Simulation summary

| Crystal | Space group | System | Method | Remark | CBM depth below vacuum [eV] | measured |
|---|---|---|---|---|---|---|
| W2S3Se | Pc, #7 | 2D form, 1-layer | DFT-LDA | doubtful | 3.50 | - |
| zinc(II) selenide (11-20) | R3m, #160 | 6.0 Å thick | DFT (r2SCAN) | - | 3.40 | ZnSe (cubic, F-43m): electron affinity 4.09 eV |
| Rb2TeBr4I2 (1 0 1) | I4/m, #87 | 6.4 Å thick | hybrid DFT (HSE06) | - | 3.68 | - |
| lanthanum nickel zinc oxide La2NiZnO6 | R-3, #148 | (11-20) facet, 11.0 Å thick | DFT-LDA | - | 5.88 | - |
| La3NPBi (0 1 0) | P21/m, #11 | 4.3 Å thick | DFT (r2SCAN) | - | 2.52 | - |
| cadmium tin telluride CdSn4Te5 | I4/mmm, #139 | (1 0 0) facet, 8.8 Å thick | DFT (PBEsol) | - | 4.06 | - |
| ZrP2O6F2 | - | Cl substitutional on F in a sheet, 1 of 6 replaced | DFT (PBEsol) | doubtful | 3.48 | - |
| germanium monotelluride | - | 2D form | hybrid DFT (HSE06) | doubtful | 3.39 | - |
| K2MnGeF6 | R-3 | (10-10) surface, 5.2 Å film | HSE12 | - | 0.92 | - |
| SrSbS2I (0 1 0) | P21/m, #11 | 15.7 Å thick | hybrid DFT (HSE06) | - | 3.17 | - |
| cubic boron arsenide (1 1 0) | - | 11.8 Å thick | DFT-LDA | - | 5.24 | - |
| NaIBr2 | P63/mmc | (11-20) surface, 6.9 Å film | hybrid DFT (HSE06) | - | 4.04 | - |
| tin(II) sulfide (1 0 0) | I4/m, #87 | 16.6 Å thick | r²SCAN+rVV10 | - | 4.05 | SnS (orthorhombic (GeS-type, Pnma)): electron affinity 3.78 eV ((100) face, photoemission plus optical absorption) |
| francium yttrium oxide FrYO2 | P63/mmc, #194 | (11-20) facet, 8.9 Å thick | r²SCAN+D3(BJ) | - | 0.79 | - |
| lead tin sulfide PbSnS2 | - | film with its surfaces parallel to the (10-10) planes, thickness ≈ 8 Å, indexed as {211} in the underlying cubic cell | hybrid DFT (HSE06) | - | 3.83 | - |
| barium calcium bromide BaCa2Br6 | P-31m, #162 | (11-20) facet, 11.0 Å thick | hybrid DFT (HSE06) | - | 2.29 | - |